First-principles data

Formula & Symmetry & Case & Method & Remark & Result & experiment \\
\hline
rock-salt NbC & Fm-3m & -4.5% biaxial strain in the (111) plane & PBE & - & average DOS within approximately ±0.2 eV of the Fermi level 0.354 states/eV per atom; average v$_F$ 8.197 10⁵ m/s; energy relative to the unstrained structure 89.84 meV/atom; average in-plane normal stress (+ tensile, − compressive) -30.46 GPa & - \\
InTe & Fm-3m, no. 225 & +0.5% biaxial strain in the (001) plane & LDA & - & average DOS within approximately ±0.2 eV of the Fermi level 0.429 states/eV per atom; energy relative to the unstrained structure 0.302 meV/atom; average in-plane normal stress (+ tensile, − compressive) 0.537 GPa & - \\
B2 CoFe & - & at 15 GPa & PBEsol & doubtful & spin polarisation in the vicinity of the Fermi level -58.70 % & - \\
Sr$_2$HfSnO$_6$ & P4/m, no. 83 & +2% biaxial strain in the (001) plane & PBEsol & - & lattice constant a 5.809 Å; cell parameter along the c axis 4.095 Å; ρ 6.831 g/cm³; average nearest-neighbor distance ⟨d$_{NN}$⟩ 2.182 Å; minimum first-shell distance around Sr 2.654 Å; maximum first-shell bond length around strontium 2.904 Å & - \\
zinc blende Sn$_{0.5}$Ge$_{0.5}$ & - & -1% biaxial strain in the (110) plane & LAK & - & average DOS within approximately ±0.2 eV of the Fermi level 0.008 states/eV per atom & - \\
L12 LaSn$_3$ & - & - & rev-vdW-DF2 & - & calculated energy gap 0.00 eV & band gap 0 eV (a metal, no gap) \\
PbCd2SSe2 & P-3m1 & - & PBE & - & cell volume per atom 24.6 Å³ per atom & - \\
ordered YMg$_{1.5}$Cd$_{2.5}$ & Amm2, no. 38 & - & MS2 & - & average DOS within approximately ±0.2 eV of the Fermi level 0.522 states/eV per atom & - \\
SnVGe$_2$ & P-4m2, no. 115 & - & vdW-DF-cx & - & net magnetic moment μ 0.24 μ_B/atom & - \\
brownmillerite Sr$_2$In$_2$O$_5$ & - & +0.8% uniaxial strain along [100] & PBE & - & cell volume per atom 16.4 Å³ per atom & unstrained Sr2In2O5 (Ima2): volume 15.46 Å³/atom (diffraction) \\
LiMg$_6$MnO$_8$ & P4/mmm, no. 123 & +2% biaxial strain in the (100) plane & PBEsol & - & average DOS within approximately ±0.4 eV of the Fermi level 0.045 states/eV per atom; largest local magnetic moment (spin contribution) 3.192 μ_B; energy relative to the unstrained structure 6.571 meV/atom; average in-plane normal stress (+ tensile, − compressive) 5.409 GPa & - \\
Be4Se3S & P-43m & -1% biaxial strain in the (111) plane & HSE06@PBE & - & calculated minimum direct band gap 3.378 eV & - \\